When SnGeSi6 (space group Cm) is calculated with r2SCANh, the calculated band gap is 1.01 eV. When AgCdAsS3 (space group Cc) is calculated with r²SCAN, the calculated band gap is 1.94 eV. In the lab, AgCdAsS3 (C2/c) shows a band gap of 2.2 eV (powder).